## Fe3Si4O10Cl2 (space group C2/m)
a learned potential, on a structure that the potential relaxed and DFT didn't results
volume after relaxation with a machine-learning interatomic potential instead of DFT: 12.24 Å³ per atom
E_f (MLIP energy and geometry, not DFT-relaxed): -2.511 eV per atom
energy relative to competing phases from a machine-learning potential, on a geometry optimized with the potential but not with DFT: 14 meV/atom

## CuS (space group F-43m)
a learned potential, on a structure that the potential relaxed and DFT didn't results
volume after relaxation with a machine-learning interatomic potential instead of DFT: 17.23 Å³ per atom
E_f (MLIP energy and geometry, not DFT-relaxed): -0.154 eV per atom
energy relative to competing phases from a machine-learning potential, on a geometry optimized with the potential but not with DFT: 100 meV/atom
expt.: CuS (P63/mmc): volume 16.97 Å³/atom (diffraction); CuS (covellite, P63/mmc): formation enthalpy -53.1 kJ/mol, or -0.275 eV/atom (298.15 K)

## Ca2YPtGe2 (space group Pnma)
a learned potential, on a structure that the potential relaxed and DFT didn't results
volume after relaxation with a machine-learning interatomic potential instead of DFT: 24.36 Å³ per atom
E_f (MLIP energy and geometry, not DFT-relaxed): -0.834 eV per atom
energy relative to competing phases from a machine-learning potential, on a geometry optimized with the potential but not with DFT: 93 meV/atom

## ZrOs2Zn (space group Fm-3m)
a learned potential, on a structure that the potential relaxed and DFT didn't results
volume after relaxation with a machine-learning interatomic potential instead of DFT: 15.56 Å³ per atom
E_f (MLIP energy and geometry, not DFT-relaxed): -0.031 eV per atom
energy relative to competing phases from a machine-learning potential, on a geometry optimized with the potential but not with DFT: 300 meV/atom

## LuPtBeSi2 (space group I4mm)
a learned potential, on a structure that the potential relaxed and DFT didn't results
volume after relaxation with a machine-learning interatomic potential instead of DFT: 15.27 Å³ per atom
E_f (MLIP energy and geometry, not DFT-relaxed): -0.647 eV per atom
energy relative to competing phases from a machine-learning potential, on a geometry optimized with the potential but not with DFT: 149 meV/atom

## Cs3W2Tc4As6 (space group I4/mmm)
a learned potential, on a structure that the potential relaxed and DFT didn't results
volume after relaxation with a machine-learning interatomic potential instead of DFT: 23.42 Å³ per atom
E_f (MLIP energy and geometry, not DFT-relaxed): -0.257 eV per atom
energy relative to competing phases from a machine-learning potential, on a geometry optimized with the potential but not with DFT: 110 meV/atom

## Y2CuO2Br3 (space group P21/m)
a learned potential, on a structure that the potential relaxed and DFT didn't results
volume after relaxation with a machine-learning interatomic potential instead of DFT: 21.69 Å³ per atom
E_f (MLIP energy and geometry, not DFT-relaxed): -2.563 eV per atom
energy relative to competing phases from a machine-learning potential, on a geometry optimized with the potential but not with DFT: 35 meV/atom

## TcGaAl4 (space group C2221)
a learned potential, on a structure that the potential relaxed and DFT didn't results
volume after relaxation with a machine-learning interatomic potential instead of DFT: 14.82 Å³ per atom
E_f (MLIP energy and geometry, not DFT-relaxed): -0.243 eV per atom
energy relative to competing phases from a machine-learning potential, on a geometry optimized with the potential but not with DFT: 71 meV/atom

## Ba2Mn2O5 (space group Pbam)
a learned potential, on a structure that the potential relaxed and DFT didn't results
volume after relaxation with a machine-learning interatomic potential instead of DFT: 13.89 Å³ per atom
E_f (MLIP energy and geometry, not DFT-relaxed): -2.568 eV per atom
energy relative to competing phases from a machine-learning potential, on a geometry optimized with the potential but not with DFT: 8 meV/atom

## Ca5Ag3Si5 (space group Imm2)
a learned potential, on a structure that the potential relaxed and DFT didn't results
volume after relaxation with a machine-learning interatomic potential instead of DFT: 22.27 Å³ per atom
E_f (MLIP energy and geometry, not DFT-relaxed): -0.378 eV per atom
energy relative to competing phases from a machine-learning potential, on a geometry optimized with the potential but not with DFT: 50 meV/atom

## ordered Zr0.5Ti0.5Sn0.5Si1.5 (space group Cmcm)
a learned potential, on a structure that the potential relaxed and DFT didn't results
volume after relaxation with a machine-learning interatomic potential instead of DFT: 17.00 Å³ per atom
E_f (MLIP energy and geometry, not DFT-relaxed): -0.476 eV per atom
energy relative to competing phases from a machine-learning potential, on a geometry optimized with the potential but not with DFT: 95 meV/atom

## Sr2CaNi8Ag (space group R-3m)
a learned potential, on a structure that the potential relaxed and DFT didn't results
volume after relaxation with a machine-learning interatomic potential instead of DFT: 15.96 Å³ per atom
E_f (MLIP energy and geometry, not DFT-relaxed): -0.029 eV per atom
energy relative to competing phases from a machine-learning potential, on a geometry optimized with the potential but not with DFT: 62 meV/atom